Calculated properties

rhombohedral Pa2Mo2O11 (space group R-3m) | HSE06 | calculated energy band gap 4.60 eV
MnAu4 (space group I4/m) | GGA-PBE | total magnetic moment per atom 0.83 μB/atom [experiment: saturation moment per atom 0.83 μB (Ni4Mo type, 0 K, ordered state)]
RbSbSiO5 (space group Immm) | r²SCAN | ΔH_f -2.18 eV atom⁻¹
orthorhombic LiNiB (space group Fddd) | GGA-PBE | calculated energy band gap 0.00 eV
monoclinic K2W3Mo3Te6 (space group Pm) | r²SCAN+rVV10 | calculated energy band gap 0.00 eV
rhombohedral lithium antimonate (LiSbO3) (space group R-3) | HSE06 | ΔH_f -1.69 eV atom⁻¹
monoclinic Ni5In2Si4O16 (space group C2/m) | r²SCAN+U | volume 10.1 Å3/atom
hexagonal TlMo3Te3 (space group P63/m) | HSE06 | calculated energy band gap 0.00 eV
orthorhombic Cs2Ga2GeAs4 (space group Ima2) | r²SCAN | calculated energy band gap 1.25 eV
ThZnGa2 (space group Cmcm) | r²SCAN | total magnetic moment per atom 0.00 μB/atom
hexagonal MnFe2As3 (space group P63/mcm) | r²SCAN | volume 15.5 Å3/atom
cubic Hf2RuIr (space group Fm-3m) | r²SCAN | modulus of rigidity (G) 60 GPa | tensile modulus 163 GPa
Li2Ca(CO3)2 (space group R-3) | r²SCAN+rVV10 | ρ 2.53 g cm⁻³ | energy relative to competing phases 40 meV per atom | crystal binding energy relative to isolated atoms 5.66 eV atom⁻¹
tetragonal iron(II) chromite (FeCr2O4) (space group I41/amd) | r²SCAN | ρ 5.11 g cm⁻³ [experiment: FeCr2O4 (chromite, spinel, Fd-3m): density 5.1 g/cm³ (specific gravity of mineral)]
cubic Cs2LuIO6 (space group Fm-3m) | r²SCAN+rVV10 | ΔH_f -1.76 eV atom⁻¹
cubic potassium hexafluorotantalate (KTaF6) (space group F-43m) | r²SCAN+rVV10 | ΔH_f -3.45 eV atom⁻¹
triclinic La2CoSn4 (space group P-1), non-spin-polarized | r²SCAN | ΔH_f -0.60 eV atom⁻¹
KRh3Te3 (space group P31m) | r²SCAN+rVV10 | volume 25.7 Å3/atom
K2Sn(OH)6 (space group R32) | r²SCAN+rVV10 | total magnetic moment per atom 0.00 μB/atom
tetragonal cesium tetrafluoroaurate (CsAuF4) (space group I4/mcm) | G0W0 with spin-orbit coupling | calculated energy band gap 7.00 eV
trirutile-type lithium hexafluorotitanate | r²SCAN | volume 10.5 Å3/atom [experiment: volume 10.64 Å³/atom (diffraction)]
cubic NaCu3O4 (space group Pm-3n) | r²SCAN (remark: the magnetic order is undecided) | site magnetic moment (max.) 0.27 μ_B | saturation magnetisation μ_0M_s 0.00 T | absolute spin polarisation at the Fermi level 0.0 % | magnetic energy difference ΔE = E_other − E_FM (lowest-energy other order) -3.4 meV per magnetic atom
trigonal VTcCl6 (space group P312) | r²SCAN+U fit to orders | Weiss temperature θ from a fit to spin-configuration energies -323 K | T_N^MF (total-energy mapping) 257 K
hexagonal ordered In0.5Ga0.5S (space group P63mc) | r²SCAN+rVV10 | volume 23.9 Å3/atom